With r2SCAN, we obtain for Ta2WB6 [R-3m] (-2% uniaxial strain along [11-20]) a mean strain normal to the load axis of 0.564 %. Calculations on Co2PdB [Cmcm] with PBEsol yield a crystal density of 9.635 g/cm3, an average nearest-neighbor distance ⟨d_NN⟩ of 2.068 Å, a unit cell dimension a of 2.867 Å, a unit-cell parameter b of 8.287 Å, a length of lattice vector c of 6.822 Å and an average Co-site bond length (2 nearest neighbors) of 2.020 Å. Experimentally, unstrained NiMoO4 (P2/c) has a band gap of 1.7 eV (polycrystal, 295 K, optical reflectance edge). With GW (G₀W₀@r²SCAN), we obtain for wolframite-type NiMoO4 [P2/c] (-3% biaxial strain in the (001) plane, other dimensions held) a computed E_g of 2.2 eV. With PBEsol, we obtain for chalcopyrite CuBSe2 a computed lowest direct bandgap of 1.359 eV.